Calculated properties

| Compound | Symmetry | Case | Theory | Remark | Volume [Å³/atom] | measured |
|---|---|---|---|---|---|---|
| SrCuO2 | Cmcm | -3% biaxial strain in the (010) plane | WC | - | 13.5 | - |
| orthorhombic AlAsGa2InSb3 | Amm2 | - | HSE06 hybrid DFT | - | 28.9 | - |
| Heusler Co2ScSn | - | - | HSE03 | doubtful | 16.2 | volume 14.81 Å³/atom (diffraction) |
| rhombohedral NaN3 (sodium azide) | R-3m | - | BLYP+D3(BJ) | - | 14.2 | - |
| orthorhombic MoPt2 | Immm | (100)-plane biaxial strain: +0.8% | HSE06 hybrid DFT | - | 15.1 | unstrained MoPt2 (Immm): volume 14.77 Å³/atom (diffraction) |
| orthorhombic AuHf5 | Cmmm | - | HSE06 hybrid DFT | - | 21.5 | - |
| cuprite cuprous oxide | - | (111)-plane biaxial strain: +3% | DFT (PBEsol) | - | 12.7 | unstrained Cu2O (Pn-3m): volume 12.96 Å³/atom (diffraction) |
| rhombohedral AsCu3SSe3 | R3m | - | r2SCAN+D4 | - | 20.3 | - |
| B2 PdAl | Pm-3m | - | DFT (PBEsol) | doubtful: the cell isn't fully relaxed | 14.1 | - |
| monoclinic CdI2O2Pb2 | C2/m | - | rVV10 | - | 26.3 | - |
| rhombohedral As3Ga7P4 | R3m | - | r2SCAN meta-GGA | - | 21.3 | - |
| CaC2-type barium peroxide | - | - | PET-MAD-S 1.6 (machine-learned potential) | - | 16.5 | volume 16.33 Å³/atom (diffraction) |
| tetragonal KP2Rh2 | I4/mmm | - | r2SCAN+SOC | - | 20.0 | volume 19.59 Å³/atom (diffraction) |
| cubic BaCsH6Ir | F-43m | - | DFT (PBEsol) | - | 15.7 | - |
| monoclinic SSb2Se2 | C2/m | - | r2SCAN+D3(BJ) | - | 26.1 | - |
| orthorhombic MgPtSc | Cmcm | - | rev-vdW-DF2 | - | 18.7 | - |
| rhombohedral In3N7Sc4 | R-3m | - | DFT (PBEsol) | - | 11.7 | - |
| cubic Re (rhenium) | Pm-3n | - | HSE06 hybrid DFT | - | 14.7 | Re (P63/mmc): volume 14.71 Å³/atom (diffraction) |
| Cd3In | Pm-3m | - | DFT (PBEsol) | - | 22.0 | - |
| orthorhombic BiMg2SbSr | Cmcm | - | PBEsol+D3(BJ) | - | 27.7 | - |
| orthorhombic Ta2O5 (tantalum pentoxide) | Cmmm | (100)-plane biaxial strain: +2.4% | DFT (PBEsol) | - | 14.2 | unstrained Ta2O5 (Pmmm): volume 12.73 Å³/atom (diffraction) |
| trigonal GeO6SiSn | P312 | (0001)-plane biaxial strain: -1.5% | SevenNet-l3i5 (machine-learned potential) | - | 9.8 | - |
| orthorhombic CoMo2P | Amm2 | - | vdW-DF-cx | - | 13.1 | - |
| Ta3Mo3Pt2 | R32 | - | AM05 | - | 16.0 | - |